Li in Im-3m | PBEsol+D3(BJ) | cell volume per atom 18.7 Å^3/atom; vs experimental value: volume 21.61 Å³/atom (293 K, diffraction)
ordered W0.375Mo0.625N in P-3m1 | DFT-r2SCAN (remark: doubtful: the cells may differ in a second way, such as a distortion that only some of them made, so their differences needn't come from the stated change) | cell volume per atom 10.0 Å^3/atom
RbAlPBr in Cc, +0.5% isotropic strain within the (100) plane | DFT-PBEsol | cell volume per atom 31.3 Å^3/atom
ordered Al0.25In0.75Bi in P-43m | SevenNet-l3i5 (machine-learned potential) | cell volume per atom 38.9 Å^3/atom
rock-salt NaCl, at a pressure of 2 GPa | SCAN | cell volume per atom 20.5 Å^3/atom; vs experimental value: NaCl (Fm-3m) at ambient pressure: volume 22.42 Å³/atom (295 K, diffraction)
CoFe in P-6m2, uniaxial strain ∥ [0001]: -1% | DFT (LDA) (remark: doubtful) | cell volume per atom 9.6 Å^3/atom; vs experimental value: unstrained CoFe (Pm-3m): volume 11.66 Å³/atom (diffraction)
TiSi2O6 in C2, +2% isotropic strain within the (100) plane | DFT-PBEsol | cell volume per atom 15.3 Å^3/atom
Pt5CoSi2Ge in Pm, -1% isotropic strain within the (001) plane | MACE-MPA-0 (machine-learned potential) | cell volume per atom 14.4 Å^3/atom
GeC3O8 in C2 | DFT-PBEsol | cell volume per atom 8.9 Å^3/atom
Hf5ZrN6 in P-6m2 | LAK | cell volume per atom 11.9 Å^3/atom
graphite (C) in P63/mmc, +2% isotropic strain within the (0001) plane | rev-vdW-DF2 | cell volume per atom 9.1 Å^3/atom; vs experimental value: unstrained C (P63/mmc): volume 8.82 Å³/atom (diffraction)
VW2MoSi8 in P2/m | DFT-PBE | cell volume per atom 13.5 Å^3/atom
ordered Nb0.5Ta0.5N in P-6m2 | DFT (LDA) | cell volume per atom 10.3 Å^3/atom
InGaSbBi in R3m | DFT-PBEsol | cell volume per atom 33.2 Å^3/atom
Cd2MnTe3 in Cm, uniaxial strain ∥ [010]: +3% | DFT-PBEsol | cell volume per atom 32.5 Å^3/atom
Mg2TiO4 in P4122, -4.5% biaxial strain in the (001) plane | DFT (LDA) | cell volume per atom 10.0 Å^3/atom
Hg2In in I4/mmm | PBE+D3(BJ) | cell volume per atom 25.3 Å^3/atom
ordered CdSe0.5Te0.5 in P3m1 | DFT (LDA) | cell volume per atom 29.7 Å^3/atom
Mn7SbO12 in Cm | PBE+U | cell volume per atom 11.0 Å^3/atom
Fe3Cu in Cmmm | DFT-PBEsol | cell volume per atom 11.1 Å^3/atom
alpha-WP2, uniaxial strain ∥ [010]: -3% | PET-MAD-S 1.6 (machine-learned potential) | cell volume per atom 14.4 Å^3/atom; vs experimental value: unstrained WP2 (C2/m): volume 14.60 Å³/atom (diffraction)
Mn3Cu3ZnAl5 in P4mm, +1.6% uniaxial strain along [100] | PET-OMat-S (machine-learned potential) | cell volume per atom 13.2 Å^3/atom
CoZnSi2As2 in R3m | DFT-PBE | cell volume per atom 16.7 Å^3/atom
BaSr2Sn3O9 in P4/mmm | AM05 | cell volume per atom 13.9 Å^3/atom
tetragonal PbTiO3 | DFT-PBEsol | cell volume per atom 12.5 Å^3/atom; vs experimental value: volume 12.67 Å³/atom (158 K, diffraction)
rock-salt RbBr, -1% isotropic strain within the (001) plane | PBE+D3(BJ) | cell volume per atom 40.3 Å^3/atom; vs experimental value: unstrained RbBr (Fm-3m): volume 40.65 Å³/atom (diffraction)
NiCuSn in P3m1 | SevenNet-0 (machine-learned potential) | cell volume per atom 17.0 Å^3/atom
Li2AlBZrO6 in R3m | DFT-PBE (remark: doubtful) | cell volume per atom 12.9 Å^3/atom
ZnSnO3 in R32 | SevenNet-l3i5 (machine-learned potential) | cell volume per atom 11.9 Å^3/atom
hexagonal Li3P | DFT-PBEsol | cell volume per atom 14.3 Å^3/atom; vs experimental value: volume 14.63 Å³/atom (167 K, diffraction)
In4P2BiSb in Pmm2 | DFT-PBE | cell volume per atom 31.9 Å^3/atom
ordered Sc0.25Ga0.5Al0.25N in Cmm2 | DFT-PBE | cell volume per atom 10.0 Å^3/atom